Task: estimate the MACE-MPA-0 (machine-learned potential) result for Nb$_2$W$_5$ (C2/m) (+1% uniaxial strain along [100]).
Answer: atomic volume 17 Å^3/atom

Task: estimate the PBE+D3(BJ) result for Se (P3$_1$21) (-0.75% biaxial strain in the (0001) plane) (remark: without LO-TO splitting).
Answer: highest phonon wavenumber at q = 0 (without LO–TO splitting) 201 cm⁻¹
As measured, unstrained Se (chain-structured selenium, P3121) has a highest zone-centre phonon of 236 cm⁻¹ (powder, Raman spectroscopy).

Task: estimate the DFT-PBE result for Ge$_2$Sb$_2$Te$_5$ (Cm) (+1% uniaxial strain along [001]).
Answer: strain energy 0.493 meV per atom and applied uniaxial stress (σ > 0 for tension) 0.498 GPa

Q: What does DFT-PBE give for Hf$_2$CSi (Pmmn) (at 12 GPa)?
A: The atomic volume is 15 Å^3/atom.